Pb4HgSTe4 [R3m, no. 160]; r²SCAN; E_form: -0.42 eV/atom
PbMg4S3Se2 [C2/m, no. 12]; HSE; computed band gap: 2.52 eV
SbNS2Cl6 [Immm, no. 71], P = 0.5 GPa; HSE06+BSE; EB of the lowest-lying direct exciton: 1.990 eV
calcium metagermanate perovskite [Pnma, no. 62], (100)-plane biaxial strain: -2.25%; GW (G0W0 from HSE06); computed lowest direct band-gap energy E_dir: 5.548 eV
strontium hexafluorogermanate [Fm-3m, no. 225], (111)-plane biaxial strain: +1.2%; GGA-PBEsol; strain energy Es: 0.607 meV per atom; mean in-plane stress (negative in compression): 0.441 GPa
YFeSi2 [C2/m, no. 12]; r²SCAN; density of states N(E) averaged over approximately EF ± 0.4 eV: 0.645 states/eV per atom; highest Gamma-point phonon wavenumber of the calculated cell: 403.2 cm-1
CaIn2Si2 [P-3m1, no. 164]; optB88-vdW; E_form: -0.14 eV/atom
SnSi3 [P-3m1], at 3 GPa; r²SCAN; volumetric change: -3.549 %
MgCdInBi [Pmmm, no. 47]; mBEEF; E_form: -0.04 eV/atom
MgPt2Ga [I4/mmm]; PET-OMat-S (machine-learned potential); E_form: -0.74 eV/atom
Zr2RuZn [P4/mmm, no. 123], in the Ti2RuZn lattice; GGA-PBEsol; resistivity ρ at 300 K: 16.5 micro-ohm cm
CaCdAl4 [F-43m, no. 216]; DFT-LDA; volume per atom: 19.4 A^3/atom
TiZrTa2Si2 [I4mm, no. 107]; PBEsol+DMFT; highest long-lived on-site d-electron moment in the paramagnetic (PM) phase: 0.074 μ_B; highest instantaneous on-site magnetic moment of the d electrons: 1.612 μ_B; quasiparticle mass renormalisation: 1.052
TiNbZn6 [P4/mmm]; PET-OMat-S (machine-learned potential) (remark: without LO-TO splitting); top zone-centre optical mode: 252 cm-1
Mg3Zr2 [R-3m, no. 166], (0001)-plane biaxial strain: +1%; HSE; density of states N(E) averaged over approximately EF ± 0.2 eV: 0.367 states/eV per atom; strain energy Es: 2.120 meV per atom; mean in-plane stress (negative in compression): 1.425 GPa
Sc2ZrTiCu8 [I4/mmm]; GGA-PBEsol; net spin moment: 0.06 μB/atom
KMoCl6 [R-3, no. 148]; GGA-PBEsol; S-wave velocity of the polycrystalline material: 1.087 km s⁻¹; θD from elastic constants: 120.0 K
W2GeSi3 [P4/nmm, no. 129]; TM; density of states N(E) averaged over approximately EF ± 0.4 eV: 0.153 states/eV per atom
titanium [P6/mmm, no. 191], under uniaxial strain of -2.4% in the [1-100] direction; GGA-PBEsol; volume per atom: 16.3 A^3/atom [expt.: unstrained Ti (P63/mmc): volume 17.66 Å³/atom (diffraction)]
Ba2N2Cl [C2/c, no. 15]; GGA-PBEsol; density of states N(E) averaged over approximately EF ± 0.2 eV: 0.455 states/eV per atom
MgAuIn [F-43m]; SOGGA; minimum optical phonon frequency ω_min at the Γ point (imaginary modes negative): 131.0 cm-1
Cu2CdSiSe4 [I-42m, no. 121]; TASK; electron effective mass: 0.16 m0
TaNbMn [Ima2, no. 46]; r²SCAN; computed band gap: 0.00 eV
HfZr2Ru3 [P4/mmm, no. 123]; GGA-PBEsol; E_form: -0.68 eV/atom